LiCuHf2Se5 in Cmcm, No. 63, two-dimensional (2D) nanosheet, 2 monolayers by HSE -> calculated band gap E_g 1.09 eV
NiIrSi2 in Pmn21, No. 31, (100)-oriented surface, 6.9-Å-thick slab by r2SCAN+rVV10 (remark: doubtful: it includes the strain energy of another functional's geometry) -> E_surf 2.45 J m-2
K4Sn5Si7P12 in Pm, No. 6 by PET-OMAD-S (machine-learned potential) -> bulk modulus K 20 GPa
ZrNi4As2 in P42/mnm, No. 136, (001)-oriented surface, 9.3-Å-thick slab by DFT-LDA (remark: doubtful: it includes the strain energy of another functional's geometry) -> E_surf 2.12 J m-2
WMoSe2Te2 in P-6m2, No. 187 by rev-vdW-DF2 -> G_H 34.99 GPa, polycrystalline Young's modulus (Hill) 83.66 GPa, C11 157.2 GPa, C12 32.80 GPa
In3P2As in Imm2, No. 44, (010)-oriented surface, 12.8-Å-thick slab by GGA-PBE -> electron affinity χ 4.30 eV
Zn4SnGeSi2N8 in P1, No. 1 by DFT-LDA -> directional harmonic mean hole mass ⟨1/m_h*⟩⁻¹ 0.631 m_0
rhombohedral Sb in R-3m by PET-OMat-S (machine-learned potential) -> volume 32.0 Å^3/atom [expt.: volume = 29.96 Å³/atom (4 K, diffraction)]
antifluorite K2O, (110)-oriented surface, 4.5-Å-thick slab by GGA-PBEsol -> calculated band gap E_g 1.01 eV
Pt3PdSi4 in Pmc21, No. 26 by GGA-PBEsol -> ΔE_f -0.67 eV atom⁻¹
Na3YCl6 in R-3, No. 148 by GGA-PBE -> calculated minimum vertical band gap 5.352 eV
GaTe, two-dimensional (2D) nanosheet by GGA-PBEsol -> ionization energy 5.36 eV
HfNb3Ti2C6 in C2/m, No. 12, (100)-oriented surface, 19.9-Å-thick slab by AM05 (remark: doubtful: it includes the strain energy of another functional's geometry) -> E_surf 1.81 J m-2
Mo2S3Se in C2/m, No. 12, two-dimensional (2D) nanosheet, 2 monolayers by HSE06@PBE -> calculated minimum vertical band gap 2.001 eV
LuNiZnIn in F-43m, No. 216, (110)-oriented surface, 9.1-Å-thick slab by GGA-PBEsol -> calculated band gap E_g 0.00 eV
Sr2ZrTiO6 in I4/m, No. 87, neutral Sr vacancy (VSr), 40-atom supercell, elemental reference states by GGA-PBEsol (remark: doubtful) -> ΔE_f 8.83 eV
RhCo in Pmmn, No. 59, (100)-oriented surface, 7.8-Å-thick slab by optB88-vdW -> calculated band gap E_g 0.00 eV
MgZnGe2O6 in R3, No. 146, neutral Zn vacancy (VZn), 40-atom supercell by AM05 -> net μ_spin per cell 2 μB, maximum spin magnetic moment on a single atom 0.235 μB
CdZnSnGeO6 in R3, No. 146 by SevenNet-0 (machine-learned potential) -> ΔE_f -1.51 eV atom⁻¹
Al2AsBi in R3m, (11-20) surface, 4.3 Å film by GGA-PBEsol -> electron affinity χ 3.40 eV
LiTlGe in P63mc, No. 186, Sn-on-Tl substitution (SnTl), with 12.5% tin by GGA-PBEsol -> density of states N(E) averaged over approximately E_F ± 0.4 eV 0.251 states/eV per atom
BiSbSeTe2 in C2/m, sheet, 2 layers by PBE+D3(BJ) -> electron affinity χ 4.47 eV
CdO in Fm-3m, No. 225, (001)-oriented surface, 7.1-Å-thick slab by RPBE -> E_surf 0.54 J m-2 [expt.: CdO (Fm-3m): mean surface energy = 0.5 J/m² (rough surface enthalpy from heat of dissolution of powder, heat of solution calorimetry)]
In4Al2PSb5 in P3m1, No. 156, Te-on-Sb substitution (TeSb) (site 1 of 5), substitution level 1/15 by r²SCAN (remark: doubtful: the moment doesn't fit the electron count, so bands are partly filled on this k-mesh) -> net μ_spin per cell 0.515 μB, maximum spin magnetic moment on a single atom 0.040 μB
Co2Si in Pnma, (001) surface, 13.9 Å film by GGA-PBEsol -> mean NN distance 2.282 angstrom, slab thickness between the outermost nuclei 12.78 angstrom, minimum nearest-neighbour distance 2.217 angstrom
AlSb by PW91 -> volume 30.0 Å^3/atom [expt.: volume = 28.86 Å³/atom (diffraction)]
HfTi2C3 in P-3m1, No. 164 by MACE-MPA-0 (machine-learned potential) -> bulk modulus K 253 GPa
W2MoCrN4 in P-3m1, No. 164, S-on-N substitution (SN) (next to 3 Cr and 3 W), substitution level 1/16 by LAK (remark: doubtful) -> density of states N(E) averaged over approximately E_F ± 0.4 eV 0.451 states/eV per atom
TiSnSe4 in P3m1, No. 156, neutral Se vacancy (VSe) (site 2 of 4), 24-atom supercell by r2SCAN+rVV10 -> calculated gap between the highest occupied and lowest unoccupied levels 0.133 eV
W2S3Se in Cm, No. 8 by r2SCAN+D3(BJ) -> calculated largest spacing between adjacent energy levels near the Fermi level 1.119 eV, calculated gap between the highest occupied and lowest unoccupied levels 1.119 eV
Li2CdPb in Fm-3m, No. 225 by GGA-PBEsol (remark: doubtful) -> density of states N(E) averaged over approximately E_F ± 0.4 eV 0.278 states/eV per atom
AlGaSb2 in C222, No. 21 by DFT-LDA (remark: doubtful: it includes the strain energy of another functional's geometry) -> ΔE_f 0.02 eV atom⁻¹